{"formula": "Pb2B2O5", "sg": "P1", "xc": "DFT (r2SCAN)", "volume [Å³/atom]": 13.5}
{"formula": "Sc3HfSi8", "sg": "Pmm2", "xc": "DFT (r2SCAN)", "volume [Å³/atom]": 16.6}
{"formula": "Rb2Bi4Se7", "sg": "P21/m", "xc": "DFT (r2SCAN)", "volume [Å³/atom]": 32.6}
{"formula": "Sm2Fe4Co13", "sg": "C2/m", "xc": "DFT (r2SCAN)", "volume [Å³/atom]": 13.0}
{"formula": "Co3In2O8", "sg": "C2/m", "xc": "DFT (r2SCAN)", "volume [Å³/atom]": 10.4}
{"formula": "Ba3CaTi4(PO4)8", "sg": "C2/m", "case": "ISPIN = 1", "xc": "r²SCAN+U", "volume [Å³/atom]": 13.5}
{"formula": "NaSbSe2", "sg": "R-3m", "xc": "r²SCAN+rVV10", "volume [Å³/atom]": 25.3}
{"formula": "Ba3ZnIn", "sg": "Cmcm", "xc": "r²SCAN+rVV10", "volume [Å³/atom]": 41.2}
{"formula": "platinum", "observed": "volume 15.09 Å³/atom (diffraction)", "xc": "r²SCAN+rVV10", "volume [Å³/atom]": 15.1}
{"formula": "Pd4Au3In", "sg": "I4/mmm", "xc": "DFT (r2SCAN)", "volume [Å³/atom]": 16.4}
{"formula": "Pd13Al2", "sg": "P-1", "xc": "DFT (PBEsol)", "volume [Å³/atom]": 14.4}
{"formula": "Mg2CdZn2Te5", "sg": "C2", "xc": "r²SCAN+rVV10", "volume [Å³/atom]": 31.4}
{"formula": "calcium metavanadate", "sg": "C2/m", "xc": "DFT (r2SCAN)", "volume [Å³/atom]": 12.3}
{"formula": "NaV4O8", "sg": "Cm", "xc": "r²SCAN+U", "volume [Å³/atom]": 11.1}
{"formula": "Hf4NbN4", "sg": "I4/m", "xc": "DFT (r2SCAN)", "volume [Å³/atom]": 12.6}
{"formula": "SrCaSi", "sg": "Pnma", "observed": "volume 30.63 Å³/atom (diffraction)", "xc": "r²SCAN+rVV10", "volume [Å³/atom]": 29.9}
{"formula": "HfFeP", "sg": "Pnma", "case": "ISPIN = 1", "xc": "r²SCAN+rVV10", "volume [Å³/atom]": 13.3}
{"formula": "Ti3Cd3O", "sg": "Fd-3m", "xc": "r²SCAN+rVV10", "volume [Å³/atom]": 16.0}
{"formula": "Y3Si2", "sg": "P4/mbm", "xc": "DFT (r2SCAN)", "volume [Å³/atom]": 23.9}
{"formula": "Ba4OF6", "sg": "P42/nmc", "xc": "PBE0", "volume [Å³/atom]": 21.6}
{"formula": "Bi2Se2S", "sg": "Pnma", "xc": "HSE06+D3", "volume [Å³/atom]": 25.4}
{"formula": "(NO2)8PaSb7F48", "sg": "Immm", "xc": "optB86b-vdW", "volume [Å³/atom]": 14.0}
{"formula": "Hf3Co8In", "sg": "P3m1", "xc": "DFT (r2SCAN)", "volume [Å³/atom]": 13.7}
{"formula": "Pt32N", "sg": "Pm-3m", "case": "ISPIN = 1", "xc": "DFT (r2SCAN)", "volume [Å³/atom]": 15.1}